Simulation summary

1. monoclinic cerium orthotantalate: r2SCAN+U and HSE06 maximum polar-mode LO frequency ω_LO 844 cm-1
2. manganese selenophosphate (MnPSe3) [No. 12], at 300 K: r2SCAN+rVV10 phonon thermal conductivity 3.6 W/(m·K), lattice contribution to thermal conductivity in the isotopically pure limit 3.6 W/(m·K), lattice contribution to the thermal conductivity with 100 nm grains 2.3 W/(m·K), lattice thermal diffusivity 2.2 mm²/s, constant-volume volumetric heat capacity ρc_v 1.61 MJ/(m³ K), anharmonic phonon linewidth as a percentage of phonon frequency (weighted by heat capacity) 1.6; vs expt.: MnPSe3 (R-3): thermal conductivity 7 W/(m K) (single crystal, in the basal plane, 295 K, steady-state heater and two thermocouples)
3. CuCoO3 [No. 148], at 600 K: r2SCAN+U median mean free path of heat-carrying phonons 43 nm, median group velocity of heat-carrying phonons 4.1 km s⁻¹, median phonon lifetime (heat-carrying modes) 8.7 ps
4. Co2FeGeO6 [No. 146]: r2SCAN+U and HSE06 (remark: signs depend on the cell's orientation) piezoelectric coefficient d11 0.2 pC/N, piezoelectric coefficient d14 -0.4 pC/N, piezoelectric coefficient d15 8.2 pC/N, piezoelectric coefficient d22 2.3 pC/N, piezoelectric coefficient d31 0.0 pC/N, piezoelectric coefficient d33 0.8 pC/N
5. hafnium molybdate (HfMo2O8) [No. 164], free carriers (electrons): r2SCAN + SOC Seebeck coefficient S at T = 900 K and doping concentration 1e+18 cm⁻³ -724 μV K⁻¹, Seebeck coefficient S at T = 900 K and doping concentration 1e+19 cm⁻³ -526 μV K⁻¹, Seebeck coefficient S at T = 900 K and doping concentration 1e+20 cm⁻³ -330 μV K⁻¹, Seebeck coefficient S at T = 900 K and doping concentration 1e+21 cm⁻³ -152 μV K⁻¹
6. PbZrO4 [No. 109]: r2SCAN meta-GGA 1D u_rms(Pb) at 298 K 0.067 Å, 1D u_rms(Zr) at 298 K 0.072 Å, 1D u_rms(O) at 298 K 0.087 Å
7. InGa3N4 [No. 8]: HSE06 hybrid DFT high-frequency dielectric constant 5.58, refractive index 2.36, optical anisotropy Δn 0.047, sub-gap reflectivity R 0.164, electronic polarizability 14.3 Å³ per formula unit
8. orthorhombic antiperovskite Ca3SiO [No. 62], free carriers (electrons): HSE06 + SOC Seebeck coefficient S at T = 300 K and doping concentration 1e+18 cm⁻³ -363 μV K⁻¹, Seebeck coefficient S at T = 300 K and doping concentration 1e+19 cm⁻³ -178 μV K⁻¹, Seebeck coefficient S at T = 300 K and doping concentration 1e+20 cm⁻³ -59 μV K⁻¹
9. Ba6Ni5O15 [No. 155], at 300 K: r2SCAN+U third- to second-order force ratio F_3/F_2 in percent at classical thermal displacements 15, percentage contribution of four-phonon processes to the scattering of heat-carrying phonons 6, coherence contribution to lattice thermal conductivity in percent 24
10. yttrium trifluoride (YF3) [No. 176], holes: r2SCAN + SOC Seebeck coefficient S at T = 900 K and doping concentration 1e+18 cm⁻³ 884 μV K⁻¹, Seebeck coefficient S at T = 900 K and doping concentration 1e+19 cm⁻³ 686 μV K⁻¹, Seebeck coefficient S at T = 900 K and doping concentration 1e+20 cm⁻³ 488 μV K⁻¹, Seebeck coefficient S at T = 900 K and doping concentration 1e+21 cm⁻³ 294 μV K⁻¹
11. TlTbSe2 [R-3m], electrons: r2SCAN + SOC Seebeck coefficient S at T = 900 K and doping concentration 1e+18 cm⁻³ -792 μV K⁻¹, Seebeck coefficient S at T = 900 K and doping concentration 1e+19 cm⁻³ -596 μV K⁻¹, Seebeck coefficient S at T = 900 K and doping concentration 1e+20 cm⁻³ -398 μV K⁻¹, Seebeck coefficient S at T = 900 K and doping concentration 1e+21 cm⁻³ -207 μV K⁻¹
12. Zn2TeSe [No. 8]: r2SCAN + SOC thermoelectric power of the undoped crystal at 900 K -517 μV K⁻¹
13. Ba4O3F2 [No. 12]: r2SCAN meta-GGA average phonon frequency of the Ba atoms 98 cm-1, average phonon frequency of the O atoms 251 cm-1, average phonon frequency of the F atoms 202 cm-1
14. Cs2SiSe4 [No. 12], free carriers (electrons): HSE06 + SOC Seebeck coefficient S at T = 900 K and doping concentration 1e+18 cm⁻³ -692 μV K⁻¹, Seebeck coefficient S at T = 900 K and doping concentration 1e+19 cm⁻³ -494 μV K⁻¹, Seebeck coefficient S at T = 900 K and doping concentration 1e+20 cm⁻³ -295 μV K⁻¹, Seebeck coefficient S at T = 900 K and doping concentration 1e+21 cm⁻³ -97 μV K⁻¹
15. magnesium ditantalate (MgTa2O6) [No. 150]: r2SCAN meta-GGA E_f -3.12 eV/atom
16. rhombohedral copper scandium oxide, holes: HSE06 + SOC Seebeck coefficient S at T = 900 K and doping concentration 1e+18 cm⁻³ 872 μV K⁻¹, Seebeck coefficient S at T = 900 K and doping concentration 1e+19 cm⁻³ 673 μV K⁻¹, Seebeck coefficient S at T = 900 K and doping concentration 1e+20 cm⁻³ 475 μV K⁻¹, Seebeck coefficient S at T = 900 K and doping concentration 1e+21 cm⁻³ 275 μV K⁻¹